First-principles data

When a neutral Hf vacancy in HfSTe in P21/m (24-atom cell) is calculated with sX-LDA, the calculated largest gap near EF is 0.970 eV and the calculated gap between the highest occupied and lowest unoccupied levels is 0.970 eV. When a neutral sulfur interstitial in Pb4SnS5 in #12 (30-atom supercell) is calculated with HISS, the calculated largest gap near EF is 1.129 eV and the calculated gap between the highest occupied and lowest unoccupied levels is 1.129 eV. When undoped Pb0.8Sn0.2S (alloy, Pnma) is measured, the band gap is 1.22 eV (295 K, diffuse reflectance). We ran HSE06 on a neutral missing arsenic atom in InAl2NAs2 in #119 (30-atom supercell) and found that its calculated largest gap near EF is 0.538 eV, its calculated gap between the highest occupied and lowest unoccupied levels is 0.538 eV, its total spin moment ms of the cell is 1 μB and its maximum spin magnetic moment on a single atom is 0.048 μB. We ran DD-RSH-CAM on a neutral missing sulfur atom in K2HSBr in #11 (40-atom supercell) and found that its calculated largest gap near EF is 5.993 eV and its calculated gap between the highest occupied and lowest unoccupied levels is 5.993 eV. When In2Al4As3Sb3 in #156 is calculated with TASK, the calculated largest gap near EF is 0.901 eV and the calculated gap between the highest occupied and lowest unoccupied levels is 0.901 eV. When Ge substituting for In (site 1 of 3) in Sc2In3GaN6 in P3m1 (1 in 9) is calculated with HSE06, the calculated largest gap near EF is 1.941 eV and the calculated gap between the highest occupied and lowest unoccupied levels is 0.000 eV. When selenium replacing tin in calcium orthostannate in #55 (1-in-4 replacement) is calculated with evGW0@r2SCAN, the calculated largest gap near EF is 4.155 eV and the calculated gap between the highest occupied and lowest unoccupied levels is 4.155 eV. In experiments on undoped Ca2SnO4 (Pbam), the band gap is 5.05 eV. When a neutral Y vacancy (site 4 of 4) in Y6ScInN8 in P2/m (32-atom cell) is calculated with HSE06, the calculated largest gap near EF is 0.866 eV, the calculated gap between the highest occupied and lowest unoccupied levels is 0.000 eV, the total spin moment ms of the cell is 2.999 μB and the maximum spin magnetic moment on a single atom is 0.336 μB. We ran MS-PBEl on As substituting for Si in stishovite (SiO2) in P42/mnm (1 in 8) (remark: doubtful) and found that its calculated largest gap near EF is 2.697 eV. When undoped SiO2 (P42/mnm) is measured, the optical gap is 8.75 eV (single crystal, 290 K, optical absorption threshold). When strontium replacing potassium (12-fold site) in Ruddlesden-Popper K3Zn2F7 (1-in-6 replacement) is calculated with HSE06, the calculated largest gap near EF is 6.095 eV and the calculated gap between the highest occupied and lowest unoccupied levels is 0.000 eV. When a neutral missing titanium atom (site 1 of 2) in sodium lanthanum titanate in #146 (40-atom supercell) is calculated with LDA, the calculated largest gap near EF is 2.046 eV and the calculated gap between the highest occupied and lowest unoccupied levels is 0.000 eV. We ran HSE06 on a neutral missing lithium atom in Rb2LiLuCl6 in #225 (40-atom supercell) (remark: doubtful: the moment doesn't fit the electron count, so bands are partly filled on this k-mesh) and found that its calculated largest gap near EF is 6.663 eV, its calculated gap between the highest occupied and lowest unoccupied levels is 0.000 eV, its total spin moment ms of the cell is 0.776 μB and its maximum spin magnetic moment on a single atom is 0.067 μB. We ran HSE06 on Pt substituting for Cu in CuAlTe2 in I-42d (1 in 8) and found that its calculated largest gap near EF is 1.588 eV and its calculated gap between the highest occupied and lowest unoccupied levels is 0.000 eV. As measured, undoped CuAlTe2 (I-42d) has a band gap of 2.06 eV (approximate). We ran LDA on mercury replacing sodium (6-fold site) in Na5LaW4O16 in #88 (1-in-10 replacement) (remark: doubtful) and found that its calculated largest gap near EF is 2.259 eV. We ran DSH on Cd2SSe in #6 and found that its calculated largest gap near EF is 2.064 eV and its calculated gap between the highest occupied and lowest unoccupied levels is 2.064 eV. When phosphorus replacing boron (site 1 of 5) in magnesium heptaboride in #12 (1-in-56 replacement) is calculated with LDA, the calculated largest gap near EF is 0.706 eV and the calculated gap between the highest occupied and lowest unoccupied levels is 0.101 eV. Experimentally, undoped MgB7 (Imma) has a band gap of 1.9 eV (single crystal, UV-vis spectroscopy). We ran DD-r2SCANH on cadmium replacing thallium in TlO4Br in #62 (1-in-4 replacement) and found that its calculated largest gap near EF is 2.304 eV and its calculated gap between the highest occupied and lowest unoccupied levels is 0.000 eV. When boron replacing carbon in HgCoC4N4Se4 in #82 (B doping level: 12.5%) is calculated with BLYP+U, the calculated largest gap near EF is 1.780 eV and the calculated gap between the highest occupied and lowest unoccupied levels is 0.183 eV. When phosphorus replacing oxygen in zircon gadolinium vanadate (1-in-24 replacement) is calculated with HSE06 (remark: doubtful), the calculated largest gap near EF is 1.493 eV. When nitrogen replacing oxygen (site 1 of 4) in monazite lanthanum chromate(V) (1-in-16 replacement) is calculated with HSE12 (remark: doubtful), the calculated largest gap near EF is 3.019 eV. When a neutral hydrogen interstitial in ScIn2GaO6 in #8 (30-atom supercell) is calculated with r2SCAN, the calculated largest gap near EF is 2.635 eV and the calculated gap between the highest occupied and lowest unoccupied levels is 0.000 eV. When arsenic replacing nitrogen in ZnN2O6 in #205 (1-in-8 replacement) is calculated with HSE06@PBE, the calculated largest gap near EF is 4.852 eV and the calculated gap between the highest occupied and lowest unoccupied levels is 4.852 eV. When Se substituting for As (site 2 of 4) in In3B2As4Sb in P1 (1 in 16) is calculated with HSE06, the calculated largest gap near EF is 0.550 eV and the calculated gap between the highest occupied and lowest unoccupied levels is 0.000 eV. We ran HSE06+D3(BJ) on ZrSn3S6Se2 in #156 and found that its calculated largest gap near EF is 1.179 eV and its calculated gap between the highest occupied and lowest unoccupied levels is 1.179 eV. We ran MS2 on B substituting for Zn (site 1 of 2) in MgZnO2 in Pmma (1 in 8) and found that its calculated largest gap near EF is 2.176 eV and its calculated gap between the highest occupied and lowest unoccupied levels is 0.000 eV. In experiments on MgZnO2 (alloy, P63mc), the band gap is 4.5 eV (film). When phosphorus replacing arsenic in InAsS4 in #82 (1-in-5 replacement) is calculated with PBEsol, the calculated largest gap near EF is 1.739 eV and the calculated gap between the highest occupied and lowest unoccupied levels is 1.739 eV. We ran HSE06 on Be substituting for Si in SiC2N4 in Pn-3m (1 in 8) and found that its calculated largest gap near EF is 4.409 eV, its total spin moment ms of the cell is 2 μB and its maximum spin magnetic moment on a single atom is 0.120 μB. When iodine replacing tellurium in Cd4MnSe4Te in #82 (1-in-4 replacement) is calculated with HISS, the calculated largest gap near EF is 1.665 eV and the maximum spin magnetic moment on a single atom is 4.589 μB. We ran HSE06 on indium replacing magnesium in magnesium peroxide in #205 (In doping level: 12.5%) and found that its calculated largest gap near EF is 4.855 eV and its calculated gap between the highest occupied and lowest unoccupied levels is 0.000 eV. In the lab, MgO2 (Pa-3) shows an optical gap of 4.41 eV (nanostructure, UV-Vis absorption). When a neutral missing chlorine atom in Rb2MnHgCl6 in #148 (30-atom supercell) is calculated with r2SCAN+rVV10 (remark: not the ground state), the calculated largest gap near EF is 0.749 eV and the calculated gap between the highest occupied and lowest unoccupied levels is 0.184 eV. When YSc4AlN6 in Pm is calculated with r2SCAN, the calculated largest gap near EF is 0.602 eV and the calculated gap between the highest occupied and lowest unoccupied levels is 0.602 eV. We ran DD-r2SCANH on Mg2Cd4SSe5 in #6 and found that its calculated largest gap near EF is 2.640 eV and its calculated gap between the highest occupied and lowest unoccupied levels is 2.640 eV.